First-principles data

With r2SCAN+U, we obtain for AlCrO3(AsO4) [No. 1] a volume per atom of 12 Å³/atom.

Calculations on TeO2 (tellurium(IV) oxide) [No. 43] with r2SCAN+rVV10 yield a volume per atom of 15 Å³/atom. Experimentally, TeO2 (P41212) has a volume of 14.70 Å³/atom (diffraction).

With PBE, we obtain for Fe2WO6 [No. 139] a volume per atom of 30 Å³/atom. In experiments on Fe2WO6 (Pbcn), the volume is 10.59 Å³/atom (diffraction).

With r2SCAN+U, we obtain for cubic strontium titanium oxide a volume per atom of 12 Å³/atom. Experiment gives it a volume of 11.91 Å³/atom (diffraction).